Calculated properties

Compound, Space group, System, Theory, Average volume per atom [Å³/atom], experiment
B6 Sc2 Ti1, "R-3m, no. 166", -, PBE, 10, -
fcc Ag, -, "(001) biaxial strain, ε = -2%", PBEsol, 16, unstrained Ag (Fm-3m): volume = 16.87 Å³/atom (diffraction)
GeSi3, P3m1, -1% biaxial strain in the (0001) plane, GFN1-xTB (tight binding), 22, -
B1 Li1 O4 Si1, "I-4, no. 82", P = 15 GPa, PET-OMat-S (machine-learned potential), 9, B1 Li1 O4 Si1 (I-4) at ambient pressure: volume = 9.29 Å³/atom (diffraction)
rhombohedral perovskite KNbO3, -, P = 6 GPa, optB88-vdW, 13, KNbO3 (P4mm) at ambient pressure: volume = 12.98 Å³/atom (diffraction)
Hf1 Ni1 Ru1 Si2, "I-4m2, no. 119", -, PBE, 15, -
Ni1 Zr2, "I4/mcm, no. 140", P = 3 GPa, EAM (force field), 17, Ni1 Zr2 (I4/mcm) at ambient pressure: volume = 18.47 Å³/atom (diffraction)
Mg4Ni3AgSb4, P-43m, -, PBEsol, 19, -
Mg1 Se2 Zn1, "P3m1, no. 156", -, PBEsol, 24, -
fcc Ir, Fm-3m, -, LDA, 14, volume = 14.15 Å³/atom (diffraction)
C1 Ga2 S1, "P63/mmc, no. 194", -, r2SCAN, 13, -
rock-salt TiN, Fm-3m, at 4.5 GPa, PBEsol, 9, TiN (Fm-3m) at ambient pressure: volume = 9.51 Å³/atom (diffraction)
Br2 Na1 Rb1, "P4/mmm, no. 123", -, PBE+D4, 36, -
Al1 Ga2 P3, "P3m1, no. 156", -, PBE+D3, 21, -
Al1 N1 Ti2, "P63/mmc, no. 194", -, PBEsol, 13, -
nickeline (NiAs), -, "(0001) biaxial strain, ε = -1%", r2SCAN, 14, unstrained NiAs (P63/mmc): volume = 14.07 Å³/atom (diffraction)
Ga1 In3 P4, "P-43m, no. 215", -, PET-OMAD-S (machine-learned potential), 24, -
zinc-blende AlP, F-43m, -, PBEsol, 20, -
In1 N3 Sc2, "I4/mmm, no. 139", -, PET-OMat-S (machine-learned potential), 12, -
Al1 In1 Sb2, "P-4m2, no. 115", -, PET-OMat-S (machine-learned potential), 33, -
Al1 As1 B2 P2, "I-4m2, no. 119", +1.5% uniaxial deformation along [001], WC, 15, -
hexagonal close-packed Zn, -, P = 12 GPa, r2SCAN, 13, Zn (P63/mmc) at ambient pressure: volume = 15.21 Å³/atom (diffraction)
B1 NaCl, -, +1.6% uniaxial deformation along [110], PBEsol, 22, "unstrained NaCl (Fm-3m): volume = 22.42 Å³/atom (295 K, diffraction)"
hexagonal diamond Si, -, -, r2SCAN, 20, Si (Fd-3m): volume = 20.02 Å³/atom (diffraction)